Calculated properties

At the DD-RSH-CAM level, BaSr2CaSe4 [P2/m] (-3% uniaxial strain along [100], other dimensions held) shows a calculated band gap of 3.5 eV.
According to AM05, Al<sub>3</sub>C [R-3m] has a calculated band gap of 0.0 eV.
At the DFT (PBEsol) level, Hf3ZrRh2 [P4/mmm] (on the lattice of Hf3TaRh2) shows a calculated band gap of 0.0 eV.
According to PBEsol+DMFT, HfTiCN [R3m] (on the lattice of VTiCN) has a calculated band gap of 0.0 eV.
At the HSE06 hybrid DFT level, Cs<sub>2</sub>PdBr<sub>4</sub> (cesium tetrabromopalladate(II)) [I4/mmm] (on the lattice of Rb2PdBr4) shows a calculated band gap of 2.9 eV.
At the HSE06 hybrid DFT level, W<sub>2</sub>Ir<sub>3</sub>Zn [P4/mmm] shows a calculated band gap of 0.0 eV.
At the r2SCAN meta-GGA level, Sc<sub>3</sub>CuIn<sub>3</sub>Si<sub>2</sub> [P-62m] shows a calculated band gap of 0.0 eV.
At the DD-RSH-CAM level, BaCuSeF [P4/nmm] shows a calculated band gap of 3.3 eV. In experiments on BaCuSeF (P4/nmm), the optical gap is 3.0 eV (at about 300 K).
According to DD-r2SCANH, Li<sub>3</sub>MoO<sub>3</sub>F<sub>3</sub> [R3] (at 6 GPa) has a calculated band gap of 7.5 eV.
According to N12-SX, GaAl<sub>3</sub>N<sub>4</sub> [R3m] (at 8 GPa) has a calculated band gap of 4.1 eV. Measurements on GaAl3N4 (alloy, P63mc) find a band gap of 5.2 eV (film, doped, 295 K, photoluminescence).
According to HSE06 hybrid DFT, Rh<sub>6</sub>SnSb [Fm-3m] has a calculated band gap of 0.0 eV.
At the GW (G0W0@r2SCAN) level, Sr2InTaO6 [Fm-3m] (on the lattice of Sr2FeTaO6) shows a calculated band gap of 6.7 eV. Experiment gives unstrained Sr2InTaO6 (P21/c) a band gap of 3.84 eV (powder, diffuse reflectance).
According to HISS, CdZn<sub>3</sub>W<sub>4</sub>O<sub>16</sub> [P2] (+1% biaxial strain in the (100) plane) has a calculated band gap of 5.1 eV.
At the HSE06 hybrid DFT level, LuInB<sub>2</sub>O<sub>6</sub> [R-3] shows a calculated band gap of 5.7 eV.
At the HSE06 hybrid DFT level, Ti<sub>4</sub>Zn [I4/mmm] (-1.2% biaxial strain in the (100) plane) shows a calculated band gap of 0.0 eV.
According to MS0, LaOH [R-3m] (on the lattice of AcOH) has a calculated band gap of 3.5 eV.
According to r2SCANh, ScMoN<sub>3</sub> [Pmc2<sub>1</sub>] has a calculated band gap of 1.7 eV.
At the r2SCAN meta-GGA level, ZrNb<sub>3</sub>Ti<sub>4</sub>Ge<sub>4</sub> [Amm2] shows a calculated band gap of 0.0 eV.
At the HISS+SOC level, Mg<sub>3</sub>Hf<sub>2</sub>ZrO<sub>9</sub> [Cmmm] shows a calculated band gap of 3.3 eV.
At the r2SCAN meta-GGA level, Sn<sub>3</sub>SiS<sub>8</sub> [P-4] shows a calculated band gap of 2.6 eV.
At the DFT (PBEsol) level, Mg<sub>2</sub>OsRuO<sub>8</sub> [P2] shows a calculated band gap of 0.0 eV.
According to TASK, Cs2SrF4 [I4/mmm] (+1% biaxial strain in the (001) plane) has a calculated band gap of 9.2 eV.
According to mTASK, MgCd3Hg2Te6 [P3m1] (+3.6% uniaxial strain along [1-100]) has a calculated band gap of 0.7 eV.
At the r2SCAN meta-GGA level, InAl<sub>2</sub>N<sub>3</sub> [I-4m2] (+0.5% biaxial strain in the (001) plane) shows a calculated band gap of 2.2 eV.
According to PBE0-1/3, Ga<sub>2</sub>CO [P-4m2] has a calculated band gap of 3.0 eV.
According to r2SCAN meta-GGA, Zn<sub>4</sub>SeS<sub>2</sub>Te [I-4] (-2% biaxial strain in the (100) plane) has a calculated band gap of 2.0 eV.
According to mTASK, Ga<sub>3</sub>N<sub>2</sub>As [P6<sub>3</sub>mc] has a calculated band gap of 0.0 eV.
At the HSE06 hybrid DFT level, Sn2GeC9 [P3m1] shows a calculated band gap of 0.0 eV.
According to HISS+SOC, YHf<sub>2</sub>Rh<sub>3</sub> [P4/mmm] has a calculated band gap of 0.0 eV.
At the GW (G0W0@HSE06) level, SrCaSnO<sub>4</sub> [Pmc2<sub>1</sub>] shows a calculated band gap of 5.0 eV.
At the HSE06 hybrid DFT level, CaAg<sub>2</sub>In [Fm-3m] (at 1.5 GPa) shows a calculated band gap of 0.0 eV.
According to HSE12s, ZrAuGe<sub>2</sub> [P4/nmm] (on the lattice of ZrCuGe2) has a calculated band gap of 0.0 eV.